Simulation summary

rVV10 run on LuNi₂Ge₂ (lutetium nickel germanide) in I4/mmm, #139, with the lattice vectors of UNi₂Ge₂ finished: density of electronic states g(E) within roughly 0.4 eV on either side of the Fermi level = 0.670 states/eV per atom
rev-vdW-DF2 run on HgMnF6 in C2/m finished: largest on-site spin moment = 2.700 Bohr magnetons
DFT-r2SCAN run on Fe₇Pd intermetallic in I4/mmm, #139 finished: atomic volume = 12 Å^3/atom
PET-MAD-S 1.6 (machine-learned potential) run on Zn2OS in I-42d finished: elastic stiffness c44 = 61.35 GPa, Poisson's ratio νH in the Hill approximation = 0.344, polycrystalline P-wave velocity = 5.712 km/s, transverse sound velocity vt of the polycrystalline aggregate = 2.784 km/s, θD from elastic constants = 375.9 K
DFT-r2SCAN run on Sc₆TiV₃Ag₂ intermetallic in I4mm, #107 (remark: not the ground state; doubtful) finished: net magnetic moment μ = 0.6 Bohr magnetons per atom
DFT-r2SCAN run on UPt₄B (uranium platinum boride) in P6/mmm, #191, biaxial ε∥ = +1%, (112̄0) plane (remark: doubtful: the cells may be in different spin or electronic states, so their differences needn't come from the stated change) finished: net magnetic moment μ = 0.4 Bohr magnetons per atom
AM05 run on IrPtRh₄Ni₂Al₈ in Imm2, #44 finished: density of electronic states g(E) within roughly 0.4 eV on either side of the Fermi level = 0.459 states/eV per atom
HSE03 run on Pb₂La₂ZnW₂O₁₂ in R3̄, #148 finished: calculated min. direct gap = 3.883 eV
HSE12s run on Fe₂Co₃Pd₂ intermetallic in C2/m, #12 finished: calculated electronic band gap = 0.0 eV
PET-OMAD-S (machine-learned potential) run on Li₃AgY₄Se₈ (lithium silver yttrium selenide) in P3̄m1, #164 finished: atomic volume = 23 Å^3/atom
PET-OMat-S (machine-learned potential) run on GaInAl2N4 in C2/m, +1.5% uniaxial strain along [001] finished: atomic volume = 10 Å^3/atom
DFT-r2SCAN run on Ba₂InO₃F in P4/nmm, #129 finished: mh* (harmonic average over directions) = 0.857 mₑ
DFT-PBEsol run on BaPt₂P (barium platinum phosphide) in I4₁/amd, #141 finished: atomic volume = 26 Å^3/atom
rVV10 run on HfCuSi in P63/mmc (remark: doubtful: it includes the strain energy of another functional's geometry) finished: heat of formation = -0.5 eV per atom
r²SCAN+D3(BJ) run on C10H8I2N2Pt in C2/c, at 4 GPa (remark: without LO-TO splitting) finished: highest optical phonon frequency at Γ = 3223 cm⁻¹
DFT-HSE06 run on Rb2TeBr2Cl2I2 in C2/m, -3% uniaxial strain along [010] finished: calculated electronic band gap = 2.5 eV
DFT-PBEsol run on AsO₂ (arsenic dioxide) in I4₁/amd, #141 finished: density of electronic states g(E) within roughly 0.2 eV on either side of the Fermi level = 0.296 states/eV per atom
TASK run on CN in Pnnm, #58, at p = 8 GPa (remark: doubtful: the k-points may have missed a band edge, or a crossing of bands) finished: electron effective mass = 0.85 mₑ
LAK run on GaSnBi₂ intermetallic in Fm3̄m, #225 finished: heat of formation = 0.4 eV per atom
PET-MAD-S 1.6 (machine-learned potential) run on tetragonal yttrium orthoniobate in I4₁/a, #88 finished: atomic volume = 12 Å^3/atom [measured: YNbO4 (C2/c): volume 12.22 Å³/atom (diffraction)]
DFT-HSE06 run on YAgSe₂ (yttrium silver selenide) in P4̄2₁m, #113 finished: calculated min. direct gap = 1.892 eV
DFT (LDA) run on Cd3Zn2Se4Te in Imm2 finished: calculated electronic band gap = 0.3 eV
evGW@r²SCAN run on C₁₂H₂₄N₂Se₂ in P1̄, #2 finished: calculated min. direct gap = 4.704 eV
SevenNet-0+D3(BJ) (machine-learned potential) run on HfSn₂SiO₈ in Immm, #71 finished: atomic volume = 11 Å^3/atom
SCAN run on rocksalt zinc monosulfide in Fm3̄m, #225 finished: atomic volume = 16 Å^3/atom [measured: ZnS (10-layer polytype, P63mc): volume 19.76 Å³/atom (diffraction)]
DFT-PBEsol run on CdCu2I4 in I-42m finished: atomic volume = 32 Å^3/atom
DFT-r2SCAN run on CrV₂WN₄ (chromium vanadium tungsten nitride) in P6̄m2, #187, under uniaxial strain of +3% in the [0001] direction finished: atomic volume = 9 Å^3/atom
DFT-HSE06 run on In₂Al₅As₄P₃ in R3m, #160, at p = 0.5 GPa finished: (V − V0)/V0 = -0.649 %
GAM run on Cs3GeSb3 in Cm (remark: doubtful: it includes the strain energy of another functional's geometry) finished: heat of formation = -0.2 eV per atom
DFT-PBEsol run on Cs₂NaTa₃O₉ (cesium sodium tantalum oxide) in P3̄m1, #164 finished: atomic volume = 13 Å^3/atom
DFT-HSE06 run on InVO₄ (indium orthovanadate) in Cmcm, #63 finished: lattice constant a = 5.720 Å, cell length b = 8.582 Å, lattice parameter c = 6.661 Å, volumetric mass density = 4.668 g/cm3, mean nearest-neighbour distance = 1.766 Å [measured: a = 5.758, b = 8.53, c = 6.587 Å (powder X-ray diffraction, on the paper's own axes); InVO4 (phase not stated): density 4.61 g/cm³ (crystalline phase)]
DFT-PBEsol run on InCuFe2Te4 in I-42m finished: volumetric mass density = 6.111 g/cm3, mean nearest-neighbour distance = 2.574 Å, lattice constant a = 6.044 Å, lattice parameter c = 11.91 Å, average distance from the Te site to its 4 nearest neighbors = 2.611 Å